* MoAg intermetallic in Pmma: r²SCAN volume 16.3 Å³/atom
* BeAl intermetallic in R-3m: revPBE volume 13.1 Å³/atom
* orthorhombic palladium monosilicide, ε_biax = +0.8% in the (010) plane: PET-OMAD-S (machine-learned potential) volume 14.6 Å³/atom; vs measured: unstrained PdSi (Pnma): volume 14.51 Å³/atom (diffraction)
* 3R-silver nickel oxide in R-3m, [11-20] axis strained uniaxially by -2.4%: GGA-PBE volume 11.7 Å³/atom; vs measured: unstrained AgNiO2 (R-3m): volume 11.45 Å³/atom (diffraction)
* Ge2Si in Imm2: GGA-PBE volume 22.7 Å³/atom
* scandium sesquioxide in R-3c: CHGNet 0.3.0 (machine-learned potential) volume 11.9 Å³/atom; vs measured: Sc2O3 (Ia-3): volume 11.92 Å³/atom (diffraction)
* Au4In7Bi intermetallic in Amm2, ε_biax = +0.8% in the (100) plane: RPBE volume 26.8 Å³/atom
* S5Se3Zn8 in P3m1, [1-100] axis strained uniaxially by -1%: PET-OMat-S (machine-learned potential) volume 21.4 Å³/atom
* bismuth iron oxide in Pm-3m: MACE-MPA-0 (machine-learned potential) volume 12.3 Å³/atom; vs measured: BiFeO3 (R3c): volume 12.40 Å³/atom (10 K, diffraction)
* wurtzite ZnTe in P63mc: Stillinger-Weber (force field) volume 28.4 Å³/atom; vs measured: volume 27.59 Å³/atom (diffraction)
* TaTiWMo in Pmmn, -3% uniaxial strain along [100]: r²SCAN volume 16.2 Å³/atom
* Ge4Si in Imma, ε_biax = -1% in the (010) plane: Tersoff (force field) volume 21.7 Å³/atom
* BiGeSb3Te7 in P3m1, ε_biax = +0.5% in the (0001) plane: rev-vdW-DF2 volume 32.2 Å³/atom
* titanium chromium iron antimonide (Ti2Cr2FeSb2) in I4/m: GGA-PBE volume 17.0 Å³/atom
* dipotassium sodium aluminum hexafluoride in Fm-3m, ε_biax = -1% in the (111) plane: PET-MAD-S 1.6 (machine-learned potential) volume 13.0 Å³/atom; vs measured: unstrained K2NaAlF6 (Fm-3m): volume 13.36 Å³/atom (diffraction)
* AlB3N4 in Imm2, at a pressure of 2 GPa: GFN1-xTB (tight binding) volume 10.2 Å³/atom